DFT results

- Ba1 Pd1 Zn1 [P63/mmc, No. 194]: DFT (PBEsol) average volume per atom 25.5 Å³/atom
- Al1 C2 Hf2 Ta1 [P63/mmc, No. 194]: DFT (r2SCAN) average volume per atom 14.5 Å³/atom
- Cu1 Ir31 [Pm-3m, No. 221], spin-paired calculation: DFT (r2SCAN) average volume per atom 14.1 Å³/atom
- lanthanum orthotantalate [I41/a, No. 88]: DFT (r2SCAN) average volume per atom 14.2 Å³/atom; vs observed: LaTaO4 (Cmc21): volume 13.63 Å³/atom (diffraction)
- Ba1 Mg2 N2 [P-3m1, No. 164]: r2SCAN+rVV10 average volume per atom 15.6 Å³/atom
- As3 Co2 Ge1 [P21, No. 4]: DFT (r2SCAN) average volume per atom 15.2 Å³/atom
- C6 F6 Hf1 Na1 Sc6 Ta2 [C2/m, No. 12]: DFT (r2SCAN) average volume per atom 13.2 Å³/atom
- Ge3 U5 [I4/mcm, No. 140], spin-paired calculation: DFT (r2SCAN) average volume per atom 20.8 Å³/atom; vs observed: Ge3 U5 (P63/mcm): volume 23.05 Å³/atom (diffraction)
- Bi2 Ge1 O5 [Cmc21, No. 36]: DFT (r2SCAN) average volume per atom 14.7 Å³/atom; vs observed: volume 14.46 Å³/atom (diffraction)
- C1 I1 Y1 [C2/m, No. 12]: r2SCAN+D4 average volume per atom 24.9 Å³/atom; vs observed: volume 24.03 Å³/atom (diffraction)
- K2NiF4-type Ba2RuO4 [I4/mmm, No. 139]: DFT (r2SCAN) average volume per atom 15.3 Å³/atom
- Ca1 F2 O4 Rb2 Te1 [I4/mmm, No. 139]: DFT (r2SCAN) average volume per atom 15.5 Å³/atom
- Hf2O2N [Immm]: r2SCAN+D4 average volume per atom 13.0 Å³/atom
- N2 Sr1 Zr1 [P4/nmm, No. 129]: DFT (r2SCAN) average volume per atom 17.0 Å³/atom
- Ag4 Ga3 O8 Zn1 [R-3m, No. 166]: DFT (r2SCAN) average volume per atom 12.0 Å³/atom
- Sn(SO4)F2 [P21/c]: r2SCAN+rVV10 average volume per atom 13.5 Å³/atom
- Cr2 Hf1 In1 Se8 Tl2 [C2/m, No. 12]: DFT (r2SCAN) average volume per atom 27.3 Å³/atom
- AgMg2AlSe4 [I-42m]: r2SCAN+rVV10 average volume per atom 25.2 Å³/atom
- Bi1 O4 Sc1 [P2/c, No. 13]: r2SCAN+rVV10 average volume per atom 12.5 Å³/atom
- Co4 Ga1 Y1 [Cmmm, No. 65]: DFT (r2SCAN) average volume per atom 14.5 Å³/atom
- Ti5Ge4N3 [R-3m]: DFT (r2SCAN) average volume per atom 13.1 Å³/atom
- In2 Pt3 [Pmma, No. 51]: DFT (r2SCAN) average volume per atom 18.5 Å³/atom
- SrCa3Zr16C12N8 [R-3m]: DFT (r2SCAN) average volume per atom 13.3 Å³/atom
- orthorhombic dibarium silicate: DFT (r2SCAN) average volume per atom 16.0 Å³/atom; vs observed: volume 15.84 Å³/atom (diffraction)
- Hf1 Mo1 N1 [P4/nmm, No. 129]: DFT (r2SCAN) average volume per atom 13.1 Å³/atom
- Ru3GaGe2 [P-3m1]: DFT (r2SCAN) average volume per atom 13.5 Å³/atom
- Pd9Se [P4/nmm]: r2SCAN+rVV10 average volume per atom 15.9 Å³/atom
- Ga3 Li2 Ru4 [I4/mmm, No. 139]: r2SCAN+rVV10 average volume per atom 13.7 Å³/atom
- C15b PrMgNi4: DFT (r2SCAN) average volume per atom 14.7 Å³/atom
- FeBe [Pm-3m], no spin: DFT (r2SCAN) average volume per atom 8.7 Å³/atom
- Al4 Ga1 S4 Se4 [F-43m, No. 216]: r2SCAN+rVV10 average volume per atom 19.5 Å³/atom
- La3 Li1 O12 Sb2 Sr1 Zn1 [R3, No. 146]: DFT (r2SCAN) average volume per atom 12.7 Å³/atom